Formula & Space group & Case & Method & Remark & Result & lab value \\
\hline
tetragonal AuGaS$_{2}$ & P4$_{2}$/m & fixed AuAlS$_{2}$ cell & TASK & - & calculated smallest direct gap 4.257 eV & - \\
tetragonal UNiSb$_{2}$ & P4/nmm & - & HISS & not the ground state & calculated band gap 0.0 eV & - \\
KMn2Br7 & Cmmm & - & r²SCAN & not the ground state & formation energy -1.2 eV/atom & - \\
orthorhombic ZrSnTe$_{4}$ & Cmc2$_{1}$ & - & HSE06+D3 & - & calculated smallest direct gap 0.800 eV & - \\
tetragonal bismuth oxybromide & P4/nmm & - & B1WC & - & calculated band gap 3.2 eV & band gap 2.92 eV (experimental value quoted from Springer Materials) \\
orthorhombic Pd$_{5}$Cu & Cmmm & +1.5% (001) biaxial strain & PBEsol & - & density of states within about 0.2 eV of the Fermi level 1.343 states/eV per atom; energy relative to the unstrained cell 2.836 meV/atom; mean in-plane stress, positive in tension 2.238 GPa & - \\
trigonal TiPt$_{2}$SSe$_{5}$ & P3m1 & - & GFN1-xTB (tight binding) & doubtful: it relaxed to a cell whose proportions differ from the given one's by over 8% & calculated band gap 0.0 eV & - \\
4H-silicon carbide & P6$_{3}$mc & +3% shear deformation between [1$\bar{1}$00] and [11$\bar{2}$0] & r²SCAN & - & calculated smallest direct gap 3.659 eV & unstrained SiC (cubic, F-43m): smallest direct gap 6.0 eV (300 K) \\
BaBi2HfO6 & R3 & +1.5% shear strain between [0001] and [1-100] & PBEsol & - & calculated smallest direct gap 2.965 eV & - \\
orthorhombic AgAuGa$_{2}$Se$_{4}$ & Ama2 & - & PET-MAD-S 1.6 (machine-learned potential) & - & volume 25 Å³/atom & - \\
alpha-tungsten hexachloride & - & - & HLE17 & doubtful & hole mass (harmonic mean over directions) 5.882 m_e & - \\
Ba2Cu2HfS5 & C2/m & - & PBEsol & - & bulk modulus 62 GPa & - \\
orthorhombic ordered Sn$_{0.5}$Ge$_{0.5}$Se$_{0.5}$Te$_{0.5}$ & Pmmm & pressure: 2 GPa & r²SCAN & - & lattice constant a 5.940 Å; lattice constant b 5.945 Å; lattice constant c 5.946 Å; density 6.293 g/cm³; mean distance to the nearest neighbour 2.970 Å; shortest distance from Sn to its first shell of neighbours 2.970 Å & - \\
monoclinic Fe$_{7}$Co$_{2}$Al$_{3}$ & C2/m & - & PET-OMat-S (machine-learned potential) & - & volume 12 Å³/atom & - \\
RbKLiP & P21/m & - & HSE06 & - & mean electron effective mass 0.22 m_e & - \\
tetragonal NaHg$_{2}$GaS$_{4}$ & I$\bar{4}$2m & - & HSE06 & - & formation energy -0.6 eV/atom & - \\